Calculated properties

At the DFT (PBE) level, α-BeH2 (Ibam) shows a lattice constant a of 4.140 Å, a lattice constant b of 8.973 Å and a lattice constant c of 7.649 Å. When BeH2 (Ibam) is measured, a = 4.16, b = 9.082, c = 7.707 Å (diffraction, on the paper's own axes).
At the PBE+D3 level, barium zinc oxysulfide (BaZnOS) (Cmcm) shows a lattice constant a of 3.931 Å, a lattice constant b of 12.843 Å and a lattice constant c of 6.088 Å. Experiment gives it a = 3.962, b = 12.854, c = 6.117 Å (240 K, diffraction, on the paper's own axes).
At the r2SCAN+rVV10 level, tantalum tetrachloride (TaCl$_4$) (C2/m) shows a lattice constant a of 11.755 Å, a lattice constant b of 6.752 Å, a lattice constant c of 8.177 Å and a cell angle β of 131.78 degrees. In the lab, TaCl4 (C2/m) shows a = 11.898, b = 6.775, c = 8.145 Å (diffraction cell quoted from ICSD 402406, on the paper's own axes).
At the r2SCAN meta-GGA level, europium diselenide (EuSe$_2$) (I4/mcm) shows a lattice constant a of 6.372 Å and a lattice constant c of 7.645 Å. Measurements on it find a = 6.396, c = 7.859 Å (tetragonal, single crystal, 273 K, single-crystal X-ray diffraction).
At the PBE+D3 level, B2 AgY shows a lattice constant a of 3.592 Å. Experiment gives AgY (Pm-3m) a = 3.61 Å (diffraction).
At the r2SCAN meta-GGA level, åkermanite (dicalcium magnesium disilicate) shows a lattice constant a of 7.818 Å and a lattice constant c of 4.983 Å. Measurements on Ca2MgSi2O7 (P-421m) find a = 7.837, c = 5.011 Å (akermanite, powder, XRD Rietveld refinement).
At the RPBE level, Bi2Mo3O12 (P21/c) (remark: it relaxed far from the starting structure) shows a lattice constant a of 7.962 Å, a lattice constant b of 14.735 Å, a lattice constant c of 11.608 Å and a cell angle β of 107.54 degrees.
According to r2SCAN meta-GGA, Cd$_2$SrSb$_2$ (P$\bar{3}$m1) has a lattice constant a of 4.749 Å and a lattice constant c of 7.880 Å. Experiment gives it a = 4.709, c = 7.822 Å (diffraction).
According to r2SCAN+D3, sylvanite (AuAgTe$_4$) has a lattice constant a of 8.932 Å, a lattice constant b of 4.512 Å, a lattice constant c of 10.193 Å and a cell angle β of 124.05 degrees. In the lab, it shows b = 4.478 Å (X-ray structure refinement, on the paper's own axes).
According to r2SCAN+rVV10, orthorhombic bismuth tantalate has a lattice constant a of 5.634 Å, a lattice constant b of 11.739 Å and a lattice constant c of 4.959 Å. Experiment gives it a = 5.638, b = 11.773, c = 4.961 Å (diffraction, on the paper's own axes).
At the BEEF-vdW level, Ca3Al2Si3O12 (Ia-3d) shows a lattice constant a of 11.974 Å. When it is measured, a = 11.851 Å (grossular, synthetic).
According to r2SCAN+D4, skutterudite Ru$_4$LaSb$_{12}$ has a lattice constant a of 9.304 Å. As measured, it has a = 9.274 Å (filled skutterudite, Sb flux grown).
At the r2SCAN0 level, Pb$_2$RbBr$_5$ (I4/mcm) shows a lattice constant a of 8.460 Å and a lattice constant c of 14.846 Å. In experiments on it, a = 8.43, c = 14.5 Å (K3_4).
At the DFT (PBEsol) level, CuLa$_3$GeSe$_7$ (P6$_3$) shows a lattice constant a of 10.628 Å and a lattice constant c of 6.084 Å. In the lab, it shows a = 10.62 Å (hexagonal).
At the rVV10 level, niobium iron antimonide (NbFeSb) (F$\bar{4}$3m) shows a lattice constant a of 6.005 Å. In the lab, NbFeSb (F-43m) shows a = 5.953 Å (polycrystal, X-ray diffraction).
According to optB88-vdW, sellaite (magnesium fluoride) has a lattice constant a of 4.655 Å and a lattice constant c of 3.073 Å. In experiments on it, a = 4.621, c = 3.05 Å (sellaite, rutile type, 291 K, X-ray diffraction).
At the SCAN level, HgYCsSe$_3$ (Cmcm) shows a lattice constant a of 4.251 Å, a lattice constant b of 16.078 Å and a lattice constant c of 11.069 Å. In the lab, HgYCsSe3 (Cmcm) shows a = 4.223, b = 15.839, c = 10.997 Å (153 K, diffraction, on the paper's own axes).
According to RPBE, lacunar spinel GaV4Se8 (F-43m) has a lattice constant a of 10.368 Å. In the lab, it shows a = 10.141 Å (cubic lacunar spinel, powder, 300 K, x-ray diffraction).
At the vdW-DF-cx level, CsErZnTe3 (Cmcm) shows a lattice constant a of 4.337 Å, a lattice constant b of 16.647 Å and a lattice constant c of 11.461 Å. Experimentally, CsErZnTe3 (Cmcm) has a = 4.36, b = 16.706, c = 11.534 Å (153 K, diffraction, on the paper's own axes).
According to rev-vdW-DF2, strontium nitrate (Sr(NO$_3$)$_2$) (Pa$\bar{3}$) has a lattice constant a of 7.769 Å. As measured, Sr(NO3)2 (Pa-3) has a = 7.78 Å (293 K).
At the r2SCAN meta-GGA level, GaPd$_2$ (Pnma) shows a lattice constant a of 5.558 Å, a lattice constant b of 4.064 Å and a lattice constant c of 7.813 Å. In the lab, it shows a = 5.483, b = 4.056, c = 7.786 Å (295 K, diffraction, on the paper's own axes).
At the r2SCAN meta-GGA level, EuLi$_2$GeS$_4$ (I$\bar{4}$2m) shows a lattice constant a of 6.534 Å. In experiments on it, a = 6.545, c = 7.696 Å.
At the r2SCAN+U level, orthorhombic FeLuO$_3$ (Pnma) shows a lattice constant a of 5.553 Å, a lattice constant b of 7.588 Å and a lattice constant c of 5.204 Å. Measurements on it find a = 5.547, b = 7.565, c = 5.213 Å (diffraction, on the paper's own axes).
At the DFT (PBE) level, lanthanum copper oxytelluride (LaCuOTe) (P4/nmm) shows a lattice constant a of 4.190 Å and a lattice constant c of 9.428 Å. Measurements on it find a = 4.178 Å (single crystal, 153 K, single-crystal X-ray diffraction).
At the B3LYP level, alpha-gadolinium dicarbide shows a lattice constant a of 3.788 Å and a lattice constant c of 6.286 Å. Experimentally, it has a = 3.718, c = 6.275 Å (diffraction).
According to HSE06 hybrid DFT, Ti$_3$Nd$_2$BaO$_{10}$ (P2$_1$/m) (remark: it relaxed far from the starting structure) has a lattice constant a of 7.670 Å, a lattice constant b of 7.594 Å, a lattice constant c of 14.492 Å and a cell angle β of 97.64 degrees.
At the HSE06 hybrid DFT level, dhcp lanthanum (P6$_3$/mmc) shows a lattice constant a of 3.814 Å and a lattice constant c of 12.269 Å. Experimentally, it has a = 3.774, c = 12.171 Å (α, hexagonal).
At the PBE+D3 level, alpha-Mg3Bi2 (P-3m1) shows a lattice constant a of 4.627 Å and a lattice constant c of 7.315 Å. When Mg3Bi2 (P-3m1) is measured, a = 4.67, c = 7.4 Å (anti-La2O3 type (D5_2)).
According to r2SCAN+D3, zircon-type yttrium orthovanadate has a lattice constant a of 7.107 Å and a lattice constant c of 6.273 Å. In experiments on it, a = 7.13 Å (ZrSiO4 type).
At the HSE06 hybrid DFT level, lithium gallate (LiGaO$_2$) (Pna2$_1$) shows a lattice constant a of 5.406 Å, a lattice constant b of 6.359 Å and a lattice constant c of 5.017 Å. Experiment gives it a = 5.406, b = 6.38, c = 5.013 Å (beta, orthorhombic, Pna2_1 setting, X-ray powder diffraction, on the paper's own axes).
At the optB86b-vdW level, lutetium nitride (LuN) (Fm$\bar{3}$m) shows a lattice constant a of 4.733 Å. When it is measured, a = 4.766 Å (diffraction).
At the r2SCAN meta-GGA level, fluorite-type mercuric fluoride shows a lattice constant a of 5.549 Å. As measured, it has a = 5.54 Å (fluorite type).